DFT results

With PET-OMAD-S (machine-learned potential), we obtain for IrO2 [P42/mnm, tetragonal] (ε_[001] = -2%, uniaxial) (remark: without LO-TO splitting) a highest zone-center phonon of 776 cm⁻¹. Measurements on unstrained IrO2 (rutile, P42/mnm) find a highest zone-centre phonon of 752 cm⁻¹ (A1g, highest of Raman-active modes only, Raman scattering).
Calculations on InGaPSb [Pmm2, orthorhombic] with SevenNet-0 (machine-learned potential) (remark: without LO-TO splitting) yield a highest zone-center phonon of 274 cm⁻¹.
Calculations on half-Heusler MgNiBi [F-43m, cubic] (at 2 GPa) with LDA (remark: without LO-TO splitting) yield a highest zone-center phonon of 245 cm⁻¹.
With PET-OMAD-S (machine-learned potential), we obtain for Cd2Zn2S3Se [P3m1, trigonal] (+3% biaxial strain parallel to (0001)) (remark: without LO-TO splitting) a highest zone-center phonon of 320 cm⁻¹.
With PBE, we obtain for InGaAlSb3 [Imm2] (remark: without LO-TO splitting) a highest zone-center phonon of 306 cm⁻¹.
Calculations on CoNiGeSi [Pmn21, orthorhombic] with SevenNet-0 (machine-learned potential) (remark: without LO-TO splitting) yield a highest zone-center phonon of 358 cm⁻¹.
With PET-OMAD-S (machine-learned potential), we obtain for Cs2PdF6 [Fm-3m, cubic] (remark: without LO-TO splitting) a highest zone-center phonon of 578 cm⁻¹.
Calculations on ordered Ga0.5Al0.5N [R3m, rhombohedral] with PET-MAD-S 1.6 (machine-learned potential) (remark: without LO-TO splitting) yield a highest zone-center phonon of 721 cm⁻¹.
Calculations on WMoTe4 [Pmma] (+0.5% uniaxial strain along [001]) with rVV10 (remark: without LO-TO splitting) yield a highest zone-center phonon of 265 cm⁻¹.
Calculations on ordered In0.5Ga0.5P [P-4m2, tetragonal] (at the lattice parameters of InGaAs2) with revPBE+D3(BJ) (remark: without LO-TO splitting) yield a highest zone-center phonon of 297 cm⁻¹. Experimentally, unstrained In0.5Ga0.5P (alloy, F-43m) has a highest zone-centre phonon of 372 cm⁻¹ (infrared transmission).
With PET-OMat-S (machine-learned potential), we obtain for TaNiSi2 [Pmm2] (remark: without LO-TO splitting) a highest zone-center phonon of 451 cm⁻¹.
With GFN1-xTB (tight binding), we obtain for TiS [P-6m2] (remark: without LO-TO splitting) a highest zone-center phonon of 290 cm⁻¹.